DFT results

TiSi2-type titanium digermanide, biaxial ε∥ = +0.5%, (001) plane; PBEsol+DMFT; largest lasting magnetic moment of any d shell in the paramagnetic regime: 0.087 μB; max. d-shell μ_inst: 1.638 μB; quasiparticle mass enhancement 1/Z: 1.115
BaSeO₃ (barium selenite) (space group #11); DD-r2SCANH; theoretical band gap: 6.6 eV
CdZn₆Se₇ (space group #160); HISS+SOC; theoretical direct gap Eg,dir: 2.285 eV
ordered Al₀.₅Ga₁.₅PBi (space group #5); r2SCAN meta-GGA; direction-averaged hole mass mh (harmonic mean): 0.085 m₀; excess enthalpy over a mechanical mixture of I4̄2d Al₂PBi and I4̄2d Ga₂PBi: 2.800 meV per atom
Mo₂IrSi₃ (space group #123); PET-OMat-S (machine-learned potential) (remark: without LO-TO splitting); maximum zone-center phonon frequency (no LO-TO splitting): 334 cm^-1
NaLi₂AlF₆ (space group #148); PET-MAD-S 1.6+D3(BJ) (machine-learned potential); arithmetic mean of the Voigt and Reuss shear moduli: 39.74 GPa; Hill-averaged Young's modulus: 99.90 GPa; C11: 117.2 GPa; C12: 40.46 GPa; C13: 40.45 GPa; C33: 141.6 GPa
Ga₂AlN₃ (space group #119), biaxial ε∥ = -0.75%, (110) plane; DFT-LDA; average volume per atom: 11 Å³ per atom
Sc4GeSe2Te (space group P2/m); DFT (PBEsol); bulk modulus: 80 GPa
ordered Hf₀.₅Ti₁.₅Pd (space group #99); PET-OMat-S (machine-learned potential); average volume per atom: 17 Å³ per atom
YScIn₂N₄ (space group #10); PET-OMAD-S (machine-learned potential); average volume per atom: 13 Å³ per atom
YPt₅ (space group #216); r2SCAN meta-GGA; average DOS within approximately ±0.2 eV of the Fermi level: 0.833 states/eV per atom
LiO₂Cl (space group #63), external pressure of 2 GPa; DD-r2SCANH; theoretical direct gap Eg,dir: 7.485 eV
LaBiO₄ (space group #15); SevenNet-l3i5 (machine-learned potential); softest optical mode frequency at q = 0 (negative if unstable): 85.30 cm^-1
MoPt2Co (space group P4/mmm); EAM (force field); C44: 75.14 GPa; isotropic Poisson ratio (VRH): 0.391; speed of sound (longitudinal, polycrystalline): 4.162 km s⁻¹; polycrystalline transverse sound velocity: 1.764 km s⁻¹; ΘD (elastic): 244.9 K
Ti₄ZnInC₂ (space group #187); MACE-MPA-0 (machine-learned potential); C44: 68.24 GPa; isotropic Poisson ratio (VRH): 0.274; speed of sound (longitudinal, polycrystalline): 6.393 km s⁻¹; polycrystalline transverse sound velocity: 3.568 km s⁻¹; ΘD (elastic): 484.0 K
WPd₃ (space group #69); DFT-LDA; theoretical band gap: 0.0 eV
Ba2Cu2Cd2S5 (space group C2/m), +2% uniaxial strain along [001]; r2SCAN meta-GGA; largest Cu–ligand distance in the first coordination shell: 2.306 Å; mean transverse normal strain: -0.455 %
BaAg2SiS2Te2 (space group C2), +1.6% biaxial strain in the (001) plane; HSE06 hybrid DFT; lattice parameter a: 10.06 Å; unit cell dimension b: 8.529 Å; c-axis length: 7.110 Å; calculated density: 5.062 g/cm^3; average nearest-neighbor distance: 2.500 Å; d_min(Si–first shell): 2.117 Å
Mo2TaVC4 (space group R-3m); DFT (PBEsol); average DOS within approximately ±0.2 eV of the Fermi level: 0.523 states/eV per atom; arithmetic mean of the Voigt and Reuss shear moduli: 197.2 GPa; Hill-averaged Young's modulus: 496.8 GPa; C11: 593.6 GPa; C12: 200.9 GPa; C13: 240.7 GPa
MgY3O (space group Pm-3m); DFT (PBEsol); isotropically averaged Drude plasma energy: 3.409 eV; ρ × λ (directional average): 17.81 10⁻¹⁶ Ω m²; isotropic Poisson ratio (VRH): 0.221; speed of sound (longitudinal, polycrystalline): 5.491 km s⁻¹; polycrystalline transverse sound velocity: 3.288 km s⁻¹; ΘD (elastic): 387.5 K
NaPt2Se3 (space group R-3m); DFT (PBEsol); softest optical mode frequency at q = 0 (negative if unstable): 60.85 cm^-1
LiAlS₂ (lithium aluminum disulfide) (space group #166); B1WC; theoretical band gap: 2.9 eV
Mg₂LaAs₂ (space group #164); SOGGA; theoretical band gap: 0.0 eV
La₂OTeS (space group #46); MACE-MPA-0 (machine-learned potential); polycrystalline transverse sound velocity: 1.690 km s⁻¹; ΘD (elastic): 193.1 K
Ca4Nb2S9 (space group P63/m); r2SCAN meta-GGA; average volume per atom: 25 Å³ per atom
NbW₃Ti₂C₃ (space group #156); DFT-LDA (remark: doubtful: it includes the strain energy of another functional's geometry); formation energy: -0.4 eV/atom
Ag2GaBSe4 (space group I-4); mBEEF; direction-averaged hole mass mh (harmonic mean): 0.780 m₀
BaFeO₃ (space group #221), biaxial ε∥ = -1.5%, (001) plane; DFT (PBEsol); magnetic moment: 0.7 μB/atom; vs lab value: unstrained BaFeO3 (cubic perovskite, Pm-3m): saturation moment per atom = 0.7 μB (powder, in a saturating field, magnetisation)
CaCdSe2 (space group P4/mmm); vdW-DF-cx; formation energy: -1.4 eV/atom
V2Nb4C3 (space group P-3m1); r2SCAN meta-GGA; formation energy: -0.6 eV/atom
Ge₈Si₇C (space group #160); r2SCAN meta-GGA (remark: without LO-TO splitting); maximum zone-center phonon frequency (no LO-TO splitting): 639 cm^-1
W₂Ni₄Al₃Ge₃ (space group #139); HSE06 hybrid DFT; average DOS within approximately ±0.4 eV of the Fermi level: 0.426 states/eV per atom